First-principles data

crystal & symmetry & functional & remark & result & lab value \\
\hline
tetragonal Cu₂HgSnS₄ & I-42m, No. 121 & DFT-HSE06 & - & theoretical E_gap 0.74 eV & optical gap = 0.9 eV (at an unstated temperature) \\
hexagonal Sc₂S & P6₃/mmc, No. 194 & DFT-PBEsol & - & DOS within ~0.2 eV of E_F 1.610 states/eV per atom; orientationally averaged unscreened plasma frequency 2.789 eV; in-plane Drude plasma frequency 2.424 eV; ω_p ∥ c 3.403 eV; ⟨ρλ⟩ (orientational average) 12.12 10⁻¹⁶ Ω m²; resistivity–mean free path product in the basal plane 14.52 10⁻¹⁶ Ω m² & - \\
trigonal TiPtS₃Te & P3m1, No. 156 & DFT (LDA) & doubtful: it includes the strain energy of another functional's geometry & E_f -0.81 eV/atom & - \\
monoclinic Ca₂Cu₂Ge₂C & C2/m, No. 12 & DFT-PBEsol & - & E_f -0.14 eV/atom & - \\